cesium sodium antimonide (Cs₃Na₃Sb₂) (space group P3m1, no. 156) by HSE06 => calculated smallest direct gap 0.585 eV
Pt-Ni compound Pt₂Ni (space group P3̄m1, no. 164) by HSE06 => magnetic moment 0.68 μB/atom
antimony(III) telluride (space group P3̄m1, no. 164), under uniaxial strain of +3% in the [11̄00] direction by M05-2X (remark: doubtful) => calculated band gap 2.35 eV [observed: unstrained Sb2Te3 (phase not stated): band gap 0.3 eV (thermal gap, slowly crystallized samples; zero gap also reported)]
strontium nickel phosphide (Sr₄Ni₃P) (space group Pmm2, no. 25) by HSE06 => calculated band gap 0.00 eV
Fe4IrIn5 (space group P4/mmm) by PBEsol => formation energy 0.22 eV/atom
Cu3Se2 (space group R32), at 8 GPa by HISS => density of states within about 0.2 eV of the Fermi level 0.398 states/eV per atom
FGT (space group P6₃/mmc, no. 194) by HSE06 => density of states within about 0.4 eV of the Fermi level 0.305 states/eV per atom, spin polarisation near the Fermi level -14.30 %, largest spin moment on one atom 3.202 μB [observed: ordered moment 1.625 μB (for Fe, saturation moment per Fe at 0 K)]
tantalum niobium chromium carbide (Ta₃Nb₂CrC₆) (space group P3m1, no. 156) by SCAN+rVV10 => density of states within about 0.4 eV of the Fermi level 0.298 states/eV per atom, spin polarisation near the Fermi level -4.76 %, largest spin moment on one atom 2.457 μB
Sn₂Ta₂Se₇Te (space group Pm, no. 6) by HSE06+D3(BJ) => calculated band gap 0.00 eV
MnTaMoIr (space group F-43m) by r2SCAN (remark: doubtful) => density of states within about 0.2 eV of the Fermi level 0.738 states/eV per atom, mean Fermi velocity 2.745 10⁵ m/s, spin polarisation near the Fermi level 83.22 %, shear modulus (Hill average) 113.2 GPa, Young's modulus (Hill average) 291.3 GPa, elastic constant C11 354.2 GPa
Nb-Mo-Ag-Al compound NbMoAgAl₅ (space group Pmm2, no. 25) by PET-OMAD-S (machine-learned potential) => volume 15.5 Å³/atom
yttrium copper tin selenide (Y₃CuSnSe₇) (space group P6₃, no. 173) by MACE-MPA-0 (machine-learned potential) => formation energy -1.27 eV/atom
Na₂BaSrB₂O₆ (space group C2/m, no. 12), C2/m chemical order, 60% hetero-pairs by PBEsol => formation energy -2.59 eV/atom
CdO (space group P63mc), at 16 GPa by PBEsol => volume 13.4 Å³/atom [observed: CdO (Fm-3m) at ambient pressure: volume 12.94 Å³/atom (diffraction)]
V3W5 (space group Im-3m), +2.4% uniaxial strain along [111], other dimensions held by MACE-MPA-0 (machine-learned potential) => energy relative to the unstrained cell 10.62 meV/atom, uniaxial stress, positive in tension 9.049 GPa
C₄H₈N₁₀O₈ (space group P1̄, no. 2), at 3 GPa by r2SCAN+D3(BJ) => volume 8.5 Å³/atom [observed: C4H8N10O8 (P-1) at ambient pressure: volume 9.79 Å³/atom (296 K, diffraction)]